formula, space group, case, experiment, functional, remark, result
Sr₃Al₃Ge₂TaO₁₄, P321, at the lattice parameters of Sr₃Ga₃Ge₂TaO₁₄, -, SCAN, -, conduction-band effective mass 0.46 mₑ
Ge₃C₂, I4̄m2, P = 2 GPa, -, r2SCAN+rVV10, -, N(E) within ~0.2 eV of EF 0.280 states/eV per atom
Ba2VO4, I4/mmm, -, -, PET-OMat-S (machine-learned potential), -, G_Hill 45.88 GPa; E_VRH 117.5 GPa; second-order elastic constant C11 159.9 GPa; second-order elastic constant C12 57.50 GPa; second-order elastic constant C13 55.26 GPa; second-order elastic constant C33 147.4 GPa
MnHfF6, Fm-3m, spins up-up-down-down, -, DFT (PBEsol), -, highest spin magnetic moment among all atomic sites 4.579 Bohr magnetons; relative total energy (ferromagnetic start = 0) -0.837 meV per Mn atom
CrRhNi₂, F222, "+2.4% equibiaxial strain in (001), other strain components zero", -, DFT (LDA), -, net spin moment 0.0 μB/atom
B₆P₃NSb₂, P3m1, -, -, hybrid DFT (HSE06), doubtful: it includes the strain energy of another functional's geometry, enthalpy of formation 0.2 eV atom⁻¹
In₆S₇, P2₁/m, -, band gap = 0.93 eV (optical band-edge spectroscopy), PBE0, -, calculated smallest direct gap 1.444 eV
Zr3Ni2Si3Ge, Cm, -, -, DFT (r2SCAN), -, calculated density 6.490 g/cc; average nearest-neighbor distance 2.407 angstrom; a-axis length 9.729 angstrom; lattice constant b 3.953 angstrom; c 7.710 angstrom; β angle of the conventional unit cell 109.0 deg
AuZn₅, P2₁/m, -, -, DFT (r2SCAN), -, volume per atom 15 Å³ per atom
IrRh4, I4/m, -, -, DFT (PBEsol), -, volume per atom 14 Å³ per atom
Mg₂SiS₄, P3̄m1, uniaxial strain ε = -1% along [112̄0], -, hybrid DFT (HSE06), -, average transverse strain 0.310 %
LiHfRhPb, F4̄3m, -, -, hybrid DFT (HSE06), -, calculated bandgap 1.6 eV
In₂S, P6₃/mmc, -, -, PET-OMat-S (machine-learned potential), doubtful: it relaxed to a cell whose proportions differ from the given one's by over 8%, volume per atom 28 Å³ per atom
NbAl4, I4/m, -, -, mBEEF, -, volume per atom 16 Å³ per atom
Cd₃WN₄, I4̄2m, -, -, DFT (PBEsol), -, bulk elastic modulus 130 GPa
Au₃NbS₃Se, R3m, -, -, DFT (PBEsol), -, hole conductivity effective mass (directional harmonic mean) 0.463 mₑ; G_Hill 21.22 GPa; E_VRH 54.36 GPa; second-order elastic constant C11 68.89 GPa; second-order elastic constant C12 25.48 GPa